Computed values

Formula, Space group, Case, Method, Remark, Result, expt.
Mg5S3Se2, R3m, "(11-20) surface, 8.2 Å film", DFT (PBEsol), doubtful: it includes the strain energy of another functional's geometry, surface energy γ 0.5 J/m^2, -
ZrTa2C3, "P-3m1, No. 164", -, DFT (PBE), -, volume 12 Å³/atom, -
Ba2SrCaZr4O12, I4/mmm, -, SevenNet-0 (machine-learned potential), doubtful: the cell and its end members may not have kept one structure, BaSrZr2O6–BaCaZr2O6 mixing energy (P4/mmm endmembers as reference) 0.293 meV atom⁻¹, -
Ta2AsP, Pc, -, DFT (PBE), -, mean As–neighbor distance (6 nearest neighbors) 2.594 Å; mean P–neighbor distance (6 nearest neighbors) 2.576 Å, -
SnGeSi, "P3m1, No. 156", "Tl(Sn) (next to 4 Ge), 1 out of 8", r2SCAN meta-GGA, doubtful, ΔE_sub 0.8 eV, -
ZrTiSe2Te2, "Pm, No. 6", -, optB86b-vdW, doubtful: it includes the strain energy of another functional's geometry, E_f -1.0 eV/atom, -
ordered In0.75Al0.25P (11-20), "P3m1, No. 156", film thickness 4.1 Å, PBEsol+D3, -, ionisation energy 5.5 eV, -
orthorhombic germanium selenide, -, "2D slab, 1L", DFT-LDA, -, EA 3.7 eV, GeSe (Pnma): electron affinity = 4.27 eV (ionisation energy less the band gap)
BiSbSTe2, "R3m, No. 160", "Br(S), 1 out of 7", TPSS, -, calculated maximum gap around the Fermi energy 0.262 eV; calculated E_gap (HOMO-LUMO) 0.000 eV, -
hafnium diselenide, "P-3m1, No. 164", "v(Se)^×, -1.5% biaxial strain in the (0001) plane, 27-atom supercell", PBE+D3(BJ), -, average outward relaxation of the first-neighbor shell around the defect 0.281 Å; maximum host-atom displacement 0.281 Å, -
Li2AuAlAs2, R3m, "neutral Li vacancy (4-fold site), 24-atom cell", DFT (PBEsol), -, maximum host-atom displacement 0.317 Å, -
zinc-blende boron phosphide (110), -, film thickness 14.4 Å, DFT (PBE), -, ionisation energy 5.5 eV, -
ordered PdSn0.5Ge0.5, "Pmn21, No. 31", -, PET-MAD-S 1.6 (machine-learned potential), -, "Voigt–Reuss–Hill shear modulus 33.44 GPa; Hill-averaged Young's modulus 90.97 GPa; Poisson's ratio (Voigt–Reuss–Hill average) 0.360; speed of sound (longitudinal, polycrystalline) 4.032 km s⁻¹; polycrystalline transverse sound velocity 1.884 km s⁻¹; elastic-constant Debye temperature TD 241.8 K", -
SiSn, F-43m, "(110) surface, 6.4 Å film, hydrogen-capped", HSE06@PBE, -, calculated electronic band gap 2.0 eV, -
AlGa3As4, Pm-3m, "neutral Al-on-Ga antisite, 32-atom cell", DFT (PBE), -, average outward relaxation of the first-neighbor shell around the defect -0.055 Å; maximum host-atom displacement 0.058 Å, -
RuTeSe (010), "Pmn21, No. 31", film thickness 6.2 Å, DFT (PBE), doubtful: it includes the strain energy of another functional's geometry, surface energy γ 0.9 J/m^2, -
Pb2SnTiO6 (100), "I4/m, No. 87", film thickness 11.4 Å, HSE06 hybrid DFT, -, calculated Eg^dir 3.263 eV, -
HfNbCN, "P-6m2, No. 187", -, DFT (PBEsol), -, calculated electronic band gap 0.0 eV, -
HfZrCN, "R3m, No. 160", "Pb(Hf), 1 out of 7", vdW-DF-cx, doubtful: it includes the strain energy of another functional's geometry, ΔE_sub 7.6 eV, -
InGa2AlP4, "Amm2, No. 38", "In(Al)^×, 32 atoms per supercell, pure elements as reference", MACE-MPA-0 (machine-learned potential), -, ΔEf 0.7 eV, -
silver (001), "Fm-3m, No. 225", film thickness 18.2 Å, rev-vdW-DF2, -, WF 4.6 eV, "work function = 4.64 eV (fcc, single crystal, (001) face)"
W2S3Se, P3m1, "neutral O interstitial, 24-atom cell", PBE+rVV10L, -, calculated maximum gap around the Fermi energy 0.646 eV; calculated E_gap (HOMO-LUMO) 0.646 eV, -
Ga4AlSb5, Imm2, "(100) surface, 4.4 Å film", r2SCAN meta-GGA, -, surface energy γ 0.5 J/m^2, -
monoclinic GaAlO3, C2/m, "(001) surface, 11.1 Å film", DFT-LDA, doubtful: it includes the strain energy of another functional's geometry, surface energy γ 1.8 J/m^2, -
Li2HfMoO6, R3, "Nb substituting for Mo, 1 in 4", DFT (PBEsol), -, ΔE_sub -0.3 eV, -
ordered GaSe0.5S0.5, "C2/m, No. 12", -, PET-MAD-S 1.6+D3(BJ) (machine-learned potential), -, volume 23 Å³/atom, -
Au3AgIn, "P3m1, No. 156", -, DFT-LDA, "doubtful: the k-mesh, or the interpolation on it, may be too coarse", D(E) averaged from about 0.2 eV below to about 0.2 eV above EF 0.325 states/eV per atom, -
3C-aluminum nitride (110), -, film thickness 7.8 Å, DFT (PBE), -, mean NN distance 1.853 Å; slab thickness between the outermost nuclei 6.210 Å; minimum distance between any two atoms 1.796 Å, -
ordered Cd0.5Zn0.5O, "P-4m2, No. 115", "Cu(i)^×, periodic cell with 32 atoms", DFT (PBEsol), -, calculated maximum gap around the Fermi energy 0.240 eV; calculated E_gap (HOMO-LUMO) 0.000 eV, -
Cs2SnBr2I4, "I4/mmm, No. 139", -, SevenNet-l3i5+D3(BJ) (machine-learned potential), -, "single-crystal elastic constant C44 6.22 GPa; Poisson's ratio (Voigt–Reuss–Hill average) 0.331; speed of sound (longitudinal, polycrystalline) 1.982 km s⁻¹; polycrystalline transverse sound velocity 0.995 km s⁻¹; elastic-constant Debye temperature TD 96.33 K", -
ordered Al0.5Ga0.5As (11-20), "P3m1, No. 156", film thickness 4.0 Å, PBE+D3(BJ), -, calculated electronic band gap 2.0 eV, -
InScAlN3, P3m1, "O substituting for N (next to 3 In and 3 Sc), 16.7% O", DFT (PBE), doubtful, net spin magnetisation per cell 0.249 μB; maximum spin magnetic moment on a single atom 0.079 μB, -